Calculated properties

| Compound | Space group | Case | experiment | Functional | Remark | Result |
|---|---|---|---|---|---|---|
| TaMoCuAl8 | #8 | - | - | r2SCAN-L | - | D(E) averaged from about 0.4 eV below to about 0.4 eV above E_F 0.244 states/eV per atom |
| Ir3Co11 | P-6m2 | - | - | DFT (LDA) | - | D(E) averaged from about 0.4 eV below to about 0.4 eV above E_F 1.313 states/eV per atom; spin polarization near the Fermi level -12.82 %; largest local magnetic moment (spin contribution) 1.570 μB |
| La6SnSb | #123 | - | - | DFT-PBEsol | - | D(E) averaged from about 0.4 eV below to about 0.4 eV above E_F 1.167 states/eV per atom |
| Pt3Ag5 | R-3m | Au substituting for Ag (site 1 of 3), 1 in 20 | - | MS1 | - | D(E) averaged from about 0.4 eV below to about 0.4 eV above E_F 0.445 states/eV per atom |
| Ta8NiB6 | #38 | two solute atoms near each other | - | DFT-PBEsol | - | D(E) averaged from about 0.4 eV below to about 0.4 eV above E_F 0.353 states/eV per atom; pair interaction energy (negative = attractive) -0.631 eV |
| LuPtSn | P31m | neutral Lu vacancy, 27-atom cell | - | DFT-r2SCAN | - | D(E) averaged from about 0.4 eV below to about 0.4 eV above E_F 0.424 states/eV per atom |
| Ta5B2P | #69 | neutral tantalum vacancy (4-fold site), calculated in a cell of 32 atoms | - | DFT-r2SCAN | - | D(E) averaged from about 0.4 eV below to about 0.4 eV above E_F 0.299 states/eV per atom |
| tetrataenite (NiFe) | - | tin incorporated on the nickel sublattice, dopant: Sn, 25% | - | MS-PBEl | - | D(E) averaged from about 0.4 eV below to about 0.4 eV above E_F 0.610 states/eV per atom; spin polarization near the Fermi level -41.49 %; total magnetic moment per cell 12.27 μB; largest local magnetic moment (spin contribution) 2.691 μB |
| B20 FeGe | - | - | ordered moment 1 μB (cubic B20, for Fe, quoted from earlier work) | DFT-PBEsol | - | D(E) averaged from about 0.4 eV below to about 0.4 eV above E_F 0.866 states/eV per atom; spin polarization near the Fermi level -45.53 %; largest local magnetic moment (spin contribution) 1.115 μB |
| AuCuSn2 | P3m1 | As substituting for Sn (site 4 of 8), 1 in 24 | - | DFT-PBEsol | - | D(E) averaged from about 0.4 eV below to about 0.4 eV above E_F 0.352 states/eV per atom |
| Pt2Au13 | #2 | neutral platinum vacancy, calculated in a cell of 30 atoms | - | DFT-r2SCAN | - | D(E) averaged from about 0.4 eV below to about 0.4 eV above E_F 0.290 states/eV per atom |
| Nb5CrCN5 | #6 | bismuth incorporated on the niobium sublattice (site 5 of 5), 1 of 10 replaced | - | optB88-vdW | not the ground state | D(E) averaged from about 0.4 eV below to about 0.4 eV above E_F 0.384 states/eV per atom; spin polarization near the Fermi level 5.47 %; total magnetic moment per cell 5.943 μB; largest local magnetic moment (spin contribution) 2.849 μB |
| BaAu2Ga2 | I4/mmm | - | - | r2SCAN+SOC | - | D(E) averaged from about 0.4 eV below to about 0.4 eV above E_F 0.493 states/eV per atom |
| Co3Zn2Ge2 | R-3m | - | - | DFT-r2SCAN | - | D(E) averaged from about 0.4 eV below to about 0.4 eV above E_F 0.643 states/eV per atom |
| W2Al5 | #127 | - | - | DFT-r2SCAN | - | D(E) averaged from about 0.4 eV below to about 0.4 eV above E_F 0.413 states/eV per atom |
| Hf2NbAl | #123 | - | - | DFT-HSE06 | - | D(E) averaged from about 0.4 eV below to about 0.4 eV above E_F 0.832 states/eV per atom |
| Y2IrSi2 | #12 | nickel incorporated on the silicon sublattice (next to 1 Ir, 1 Si and 7 Y), 1 of 12 replaced | - | DFT-r2SCAN | doubtful: the average over energy may be far from the value at the Fermi level itself, and can even change the other way | D(E) averaged from about 0.4 eV below to about 0.4 eV above E_F 0.540 states/eV per atom |
| Ca2AgAl7 | #21 | tin incorporated on the aluminum sublattice (site 4 of 5), 1 of 21 replaced | - | EV93 | - | D(E) averaged from about 0.4 eV below to about 0.4 eV above E_F 0.281 states/eV per atom |
| CrFe2Al | #123 | titanium incorporated on the chromium sublattice, 1 of 8 replaced | - | MS-B86bl | doubtful: the cells may be in different spin or electronic states, so their differences needn't come from the stated change | D(E) averaged from about 0.4 eV below to about 0.4 eV above E_F 0.557 states/eV per atom; spin polarization near the Fermi level 37.48 %; total magnetic moment per cell 3.025 μB; largest local magnetic moment (spin contribution) 1.634 μB |
| Cu4ZnSn | F-43m | - | - | MS-PBEl | - | D(E) averaged from about 0.4 eV below to about 0.4 eV above E_F 0.255 states/eV per atom |
| NbNiSn | #216 | neutral nickel vacancy, calculated in a cell of 24 atoms | - | MS1 | - | D(E) averaged from about 0.4 eV below to about 0.4 eV above E_F 0.653 states/eV per atom |
| Sc4Rh7Ge6 | #229 | bismuth incorporated on the germanium sublattice, dopant: Bi, 16.7% | - | DFT-HSE06 | - | D(E) averaged from about 0.4 eV below to about 0.4 eV above E_F 0.295 states/eV per atom |
| BaPd2Al9 | #191 | neutral aluminum antisite on the palladium site, calculated in a cell of 24 atoms | - | DFT-PBEsol | - | D(E) averaged from about 0.4 eV below to about 0.4 eV above E_F 0.412 states/eV per atom |
| ZrPt2S2Se4 | #156 | arsenic incorporated on the sulfur sublattice (next to 3 Pt), dopant: As, 25% | - | HSE06+D3(BJ) | - | D(E) averaged from about 0.4 eV below to about 0.4 eV above E_F 0.160 states/eV per atom |